Calculations on CaTiMoO6 [P312, #149] with DFT-r2SCAN yield a unit-cell parameter a of 5.124 Å, a c lattice constant of 5.000 Å, a volumetric mass density of 4.089 g/cm³, an average nearest-neighbor distance ⟨d_NN⟩ of 1.973 Å, a shortest Mo nearest-neighbour distance of 1.916 Å and a longest Mo–X distance (X = first-shell neighbor) of 1.916 Å.
With PBE+D3(BJ), we obtain for WSSe [P3m1, #156] a unit-cell parameter a of 3.215 Å, a c lattice constant of 24.92 Å, a volumetric mass density of 8.780 g/cm³ and an average nearest-neighbor distance ⟨d_NN⟩ of 2.462 Å.
With DFT-PBEsol, we obtain for a two-dimensional crystal of GeSb2Se2Te2 a unit-cell parameter a of 4.061 Å, an average nearest-neighbor distance ⟨d_NN⟩ of 2.838 Å, an out-of-plane distance between the outermost atoms of 10.73 Å, a shortest Se nearest-neighbour distance of 2.631 Å and a longest Se–X distance (X = first-shell neighbor) of 2.781 Å.
Calculations on Eu2STe [P4/mmm] with DFT-PBE yield a unit-cell parameter a of 4.409 Å, a c lattice constant of 6.249 Å, a volumetric mass density of 6.338 g/cm³ and an average nearest-neighbor distance ⟨d_NN⟩ of 3.118 Å.
Calculations on GaAlN2 [P3m1, #156] (biaxially strained by +0.8% in the (0001) plane) with DFT-r2SCAN yield a unit-cell parameter a of 3.172 Å, a c lattice constant of 15.21 Å, a volumetric mass density of 4.689 g/cm³, an average nearest-neighbor distance ⟨d_NN⟩ of 1.915 Å, a shortest Al nearest-neighbour distance of 1.894 Å and a longest Al–X distance (X = first-shell neighbor) of 1.919 Å.
With DFT-PBEsol, we obtain for AgCuIn [Cm, #8] (biaxially strained by +1% in the (001) plane) a unit-cell parameter a of 13.57 Å, a unit-cell edge length b of 4.512 Å, a c lattice constant of 7.867 Å, a volumetric mass density of 9.621 g/cm³, an average nearest-neighbor distance ⟨d_NN⟩ of 2.680 Å and a shortest Cu nearest-neighbour distance of 2.601 Å.
In the lab, BiF3 (Fm-3m) shows a = 5.853 Å (cubic) and a density of 8.3 g/cm³ (cubic, 298 K). With DFT-r2SCAN, we obtain for α-bismuth(III) fluoride a unit-cell parameter a of 5.709 Å, a volumetric mass density of 9.495 g/cm³ and an average nearest-neighbor distance ⟨d_NN⟩ of 2.472 Å.
With DFT-PBE, we obtain for LiAgF2 [Pmn21, #31] a unit-cell parameter a of 3.143 Å, a unit-cell edge length b of 6.800 Å, a c lattice constant of 5.092 Å, a volumetric mass density of 4.663 g/cm³ and an average nearest-neighbor distance ⟨d_NN⟩ of 1.988 Å.
Calculations on Ag3Ga3Sn2 [Pmm2] with DFT-PBE yield a unit-cell parameter a of 4.620 Å, a unit-cell edge length b of 5.864 Å, a c lattice constant of 6.182 Å, a volumetric mass density of 7.637 g/cm³, an average nearest-neighbor distance ⟨d_NN⟩ of 2.891 Å and a shortest Sn nearest-neighbour distance of 2.982 Å.
With DFT-r2SCAN, we obtain for HCoSe2 [Cmcm, #63] (at a pressure of 5 GPa) a unit-cell parameter a of 3.500 Å, a unit-cell edge length b of 15.19 Å, a c lattice constant of 4.692 Å, a volumetric mass density of 5.803 g/cm³, an average nearest-neighbor distance ⟨d_NN⟩ of 2.027 Å and a shortest H nearest-neighbour distance of 1.720 Å.
With DFT-PBE, we obtain for Ba2SrZr2SnO9 [P3m1, #156] (at a pressure of 16 GPa) a unit-cell parameter a of 5.764 Å, a c lattice constant of 7.046 Å, a volumetric mass density of 6.613 g/cm³, an average nearest-neighbor distance ⟨d_NN⟩ of 2.197 Å, a shortest O nearest-neighbour distance of 2.020 Å and a longest O–X distance (X = first-shell neighbor) of 2.050 Å.
Experiment gives GaCl2 (Pnna) a = 7.223, b = 9.721, c = 9.542 Å (diffraction, on the paper's own axes) and a density of 2.74 g/cm³ (orthorhombic, 298 K). With DFT-PBEsol, we obtain for digallium tetrachloride [Pnna, #52] a unit-cell parameter a of 7.080 Å, a unit-cell edge length b of 9.462 Å, a c lattice constant of 9.496 Å, a volumetric mass density of 2.937 g/cm³, an average nearest-neighbor distance ⟨d_NN⟩ of 2.332 Å and a shortest Cl nearest-neighbour distance of 2.190 Å.
Calculations on GeSi3 [Pm, #6] (biaxially strained by -1.5% in the (001) plane) with DFT-PBE yield a unit-cell parameter a of 6.679 Å, a unit-cell edge length b of 3.865 Å, a c lattice constant of 9.655 Å, a volumetric mass density of 3.136 g/cm³, an average nearest-neighbor distance ⟨d_NN⟩ of 2.362 Å and a shortest Ge nearest-neighbour distance of 2.388 Å.
Experiment gives Li2PNO2 (Cmc21) a = 9.069, b = 5.4, c = 4.686 Å (powder X-ray diffraction, on the paper's own axes). With DFT-PBEsol, we obtain for SD-Li2PNO2 (biaxially strained by +1% in the (010) plane) a unit-cell parameter a of 9.122 Å, a unit-cell edge length b of 5.370 Å, a c lattice constant of 4.749 Å, a volumetric mass density of 2.594 g/cm³, an average nearest-neighbor distance ⟨d_NN⟩ of 1.703 Å and a shortest P nearest-neighbour distance of 1.560 Å.
Calculations on TaNbCN [P-6, #174] (biaxially strained by +0.75% in the (11-20) plane) with DFT-PBE yield a unit-cell parameter a of 5.300 Å, a c lattice constant of 5.965 Å, a volumetric mass density of 10.37 g/cm³, an average nearest-neighbor distance ⟨d_NN⟩ of 2.111 Å, a shortest N nearest-neighbour distance of 2.034 Å and a longest N–X distance (X = first-shell neighbor) of 2.250 Å.
Calculations on VMnZn6 [P4/mmm, #123] with DFT-PBEsol (remark: doubtful) yield a unit-cell parameter a of 3.772 Å, a c lattice constant of 7.378 Å, a volumetric mass density of 7.879 g/cm³, an average nearest-neighbor distance ⟨d_NN⟩ of 2.629 Å, a shortest Mn nearest-neighbour distance of 2.620 Å and a longest Mn–X distance (X = first-shell neighbor) of 2.667 Å.